Computed values

Calculations on Mn2V (space group C2/m) (with the lattice vectors of VMo2) with DFT (LDA) (remark: doubtful) yield a total magnetic moment per atom of 1.05 μB per atom. With r²SCAN+D3(BJ), we obtain for F6OsRb (space group R-3m) a total magnetic moment per atom of 0.38 μB per atom. With HSE03, we obtain for Ir3Ni (space group R-3m) a total magnetic moment per atom of 0.25 μB per atom. Calculations on Hf2Mn6Ta3Zr (space group Cmmm) with PBEsol+SOC yield a total magnetic moment per atom of 0.11 μB per atom. With MS-PBEl, we obtain for MnSeF (space group P3m1) (+1.5% shear strain between [11-20] and [1-100]) a total magnetic moment per atom of 1.33 μB per atom. With DFT-HSE06, we obtain for MgFePt2 (space group P4/mmm) a total magnetic moment per atom of 1.02 μB per atom. Calculations on BFe (space group Cmcm) with r²SCAN+rVV10 yield a total magnetic moment per atom of 0.96 μB per atom. Experiment gives BFe (Pnma) a saturation moment per atom of 0.56 μB (extrapolated to 0 K). Calculations on kagome-staircase Ni3O8V2 with DD-r²SCANH yield a total magnetic moment per atom of 0.46 μB per atom. Calculations on LaMn2Si2 (space group I4/mmm) with DFT-HSE06 yield a total magnetic moment per atom of 1.65 μB per atom. Experimentally, LaMn2Si2 (I4/mmm) has a net moment of 0.688 μB/atom (give or take 0.08, the ferromagnetic component of a canted order, at 3 K, by neutron diffraction, on a powder). With DFT (LDA), we obtain for FeGaMg (space group I4mm) (remark: not the ground state) a total magnetic moment per atom of 0.17 μB per atom. Calculations on Co6HfNbSc4 (space group I4/mmm) with DFT-HSE06 yield a total magnetic moment per atom of 0.28 μB per atom. Calculations on TbMnCoSi2 (space group I-4m2) with DFT-r2SCAN yield a total magnetic moment per atom of 1.78 μB per atom. Calculations on TiCuAg (space group I4mm) with HSE12s yield a total magnetic moment per atom of 0.32 μB per atom. With r²SCAN+rVV10, we obtain for SnTe4V (space group P-6m2) a total magnetic moment per atom of 0.17 μB per atom. With DFT-HSE06, we obtain for GaMnNi2 (space group P4/mmm) (remark: doubtful: it relaxed to a cell whose proportions differ from the given one's by over 8%) a total magnetic moment per atom of 1.32 μB per atom. Measurements on GaMnNi2 (Fm-3m) find a saturation moment per atom of 1.04 μB. Calculations on ZrFe2Ga (space group Fm-3m) (on the lattice of TiFe2Ga) with r²SCAN+SOC (remark: doubtful: a control may not isolate what it is meant to, or may not be quite as described) yield a total magnetic moment per atom of 0.23 μB per atom.